{"compound": "BaCd2As2", "space_group": "Pnma, No. 62", "method": "HSE06+D3", "calculated least direct gap [eV]": 0.85, "density [g/cm³]": 6.60, "energy above competing phases [meV/atom]": 38, "observed": "BaCd2As2 (P-3m1): band gap 0.73 eV (powder, photoluminescence)"}
{"compound": "CsRb2Hf3Ge3TaO16", "space_group": "Cm", "method": "r²SCANh", "calculated least direct gap [eV]": 5.36, "density [g/cm³]": 4.55, "energy above competing phases [meV/atom]": 37}
{"compound": "Sm3O3(PO4)", "space_group": "P21/c", "method": "HSE06", "remark": "4f levels left out", "calculated least direct gap [eV]": 5.55}
{"compound": "Cs2AgSbTe4", "space_group": "Fddd, No. 70", "method": "HSE06", "calculated least direct gap [eV]": 0.88, "calculated band gap with spin-orbit coupling [eV]": 0.69}